Simulation summary

r2SCAN+SOC run on ordered In0.4Ga0.6Sb (C2) finished: Debye characteristic temperature from elastic data = 237.3 K
r2SCAN+rVV10 run on alpha-SnO (P4/nmm), +0.5% biaxial strain in the (001) plane finished: frequency of the lowest Γ-point optical mode (negative values denote imaginary frequencies) = 115.8 1/cm
GGA-PBEsol run on InAlNSb (Cm), +1% biaxial strain in the (010) plane finished: DOS within ~0.2 eV of E_F = 0.232 states/eV per atom, ⟨σ_∥⟩ (tension positive) = 0.715 GPa
PBE+D3 run on hexagonal InN, at 3 GPa finished: atomic volume = 15 Å3/atom; vs observed: InN (P63mc) at ambient pressure: volume = 15.39 Å³/atom (diffraction)